DFT results

Task: estimate the HSE06 result for rhombohedral AlCo4Ga3 (R-3m) (at 3 gigapascals).
Answer: computed band-gap energy 0.00 eV

Task: estimate the LAK result for tetragonal AgNbSi2 (P4/nmm).
Answer: computed band-gap energy 0.00 eV

Task: estimate the r2SCAN result for tetragonal Al2MnV (P4/mmm) (+3% equibiaxial strain in (001), other strain components zero).
Answer: computed band-gap energy 0.00 eV

Task: estimate the r2SCAN result for Ir7Pt (Fmm2) (+1.5% uniaxial strain along [001]).
Answer: computed band-gap energy 0.00 eV

Q: What does GW (G0W0@HSE06) give for triclinic AsB4Ga2In2P7 (P1) (P1 ordering, 25% unlike pairs)?
A: The computed band-gap energy is 0.88 eV.

Task: estimate the r2SCAN result for Mg2Sc2Li (I4/mmm).
Answer: computed band-gap energy 0.00 eV

Q: What does optPBE-vdW give for NbV3Se6Te2 (P3m1) (on the lattice of NbZr3Se6Te2)?
A: The computed band-gap energy is 0.00 eV.

Task: estimate the HSE06 result for trigonal AsGa6NP4 (P3m1) (at 5 gigapascals) (remark: doubtful: the run may have ended in a false, metastable or unconverged electronic or spin state).
Answer: computed band-gap energy 0.16 eV

Task: estimate the LDA result for wurtzite CdS (P63mc).
Answer: computed band-gap energy 1.23 eV
In the lab, CdS (P63mc) shows a band gap of 2.42 eV (wurtzite, at Γ).

Task: estimate the HSE06 result for Cu2AlGaO4 (P-6m2).
Answer: computed band-gap energy 2.77 eV
Experiment gives CuAl0.5Ga0.5O2 (alloy, R-3m) a band gap of 2.84 eV (optical absorption).

Q: What does r2SCANh give for monoclinic O5PdS2 (C2/c)?
A: The computed band-gap energy is 1.94 eV.

Task: estimate the PBEsol result for tetragonal CoPtSi2Sr2 (P-4m2) ((001)-plane biaxial strain: -1.6%).
Answer: computed band-gap energy 0.00 eV